Computed values

| Crystal | Symmetry | measured | Method | Average volume per atom [Å³/atom] |
|---|---|---|---|---|
| Ba1 O9 Te4 | C2/c, #15 | volume = 16.88 Å³/atom (293 K, diffraction) | r²SCAN | 17.1 |
| Ba1 In6 Ir1 | Immm, #71 | - | r²SCAN | 27.1 |
| As1 Cd2 I1 | Pna2$_1$, #33 | - | r²SCAN | 34.1 |
| Zr4In2N | I41/amd | - | GGA-PBEsol | 19.0 |
| Ba1 O6 Pb1 Te1 | P312, #149 | - | HSE | 16.6 |
| Hg1 Mg1 S4 Zn2 | I$\bar{4}$, #82 | - | r²SCAN | 21.8 |
| CaTm2O4 | Pnma | - | r²SCAN | 13.2 |
| Al4 Ce1 Rh1 Si2 | P4/mmm, #123 | - | r²SCAN | 17.8 |
| Au1 Nb1 | Cmme, #67 | - | r²SCAN | 17.6 |
| Cd4 S2 Se1 Te1 | I$\bar{4}$, #82 | - | HSE | 28.6 |
| Cs2 Sn1 Te4 Zn1 | I$\bar{4}$2m, #121 | - | HSE | 39.7 |
| Co3 Tl1 Zr3 | Cmcm, #63 | - | GGA-PBEsol | 16.6 |
| Cd2 Cu1 F5 | Cmcm, #63 | - | r²SCAN0 | 15.3 |
| A15 Ta$_3$Sb | - | volume = 18.24 Å³/atom (diffraction) | r²SCAN | 18.3 |
| Na4 P2 S6 | C2/m, #12 | - | HSE | 23.1 |
| Heusler Pd$_2$MnGe | Fm$\bar{3}$m, #225 | - | r²SCAN | 14.8 |